Computed values

PBE predicts that rock-salt CaO (Fm-3m) has an elastic stiffness constant C<sub>33</sub> of 201 GPa, an elastic stiffness constant C<sub>44</sub> of 75.7 GPa and an elastic stiffness constant C<sub>66</sub> of 75.7 GPa. When it is measured, the C44 is 81 GPa (single crystal, single-crystal ultrasonics).

PBE0 predicts that scheelite-type BaMoO<sub>4</sub> (based on the r2SCAN crystal structure) has a computed band gap E<sub>g</sub> of 6.36 eV. Experimentally, BaMoO4 (I41/a) has an optical gap of 4.3 eV (scheelite, powder, solid-state synthesis at 900 C, crystallite size 154 nm, UV-Vis absorption).

r2SCAN, corrected for spin-orbit coupling gives mullite-type AlBO<sub>4</sub>Pb a heat of formation of -2.49 eV per atom.

PBE gives LaNi12B6 (Cmc21) a mean atomic volume of 10.4 Å³/atom. Measurements on it find a volume of 10.37 Å³/atom (diffraction).

BLYP gives H<sub>2</sub>O<sub>7</sub>Ti<sub>3</sub> (C2/m) a heat of formation of -2.58 eV per atom.

BEEF-vdW, with its ensemble's spread predicts that O<sub>3</sub>SeZn (Pbca) has a heat of formation of -1.07 eV per atom. Experiment gives O3SeZn (β) a formation enthalpy of -1.353 eV/atom (298 K, approximate, derived from dissolution enthalpy, acid solution calorimetry).

LDA gives olivine-type Al<sub>2</sub>BeO<sub>4</sub> a bulk modulus B<sub>0</sub> of 238 GPa. In experiments on it, the bulk modulus is 242 GPa (high-pressure X-ray diffraction).

r2SCAN+D3 gives CoF2 (P42/mnm) (remark: D3 may have made this false) an elastic stiffness constant C<sub>33</sub> of 213 GPa, an elastic stiffness constant C<sub>44</sub> of 37.7 GPa and an elastic stiffness constant C<sub>66</sub> of 94.1 GPa.

optB88-vdW predicts that AlCTi<sub>2</sub> MAX phase has an a-axis length of 3.068 Å and a c lattice constant of 13.678 Å. Measurements on AlCTi2 (P63/mmc) find a = 3.06, c = 13.62 Å (H phase, Cr2AlC type).

HSE06+D3 gives half-Heusler NiSnTi a computed band gap E<sub>g</sub> of 0.64 eV.

vdW-DF-cx predicts that tetragonal Br<sub>5</sub>CsPb<sub>2</sub> has a bulk modulus B<sub>0</sub> of 17 GPa. In the lab, Br5CsPb2 (I4/mcm) shows a bulk modulus of 11.5 GPa (tetragonal layered, high-pressure diffraction).

r2SCAN+rVV10 gives orthorhombic O<sub>3</sub>PrSc a heat of formation of -3.83 eV per atom.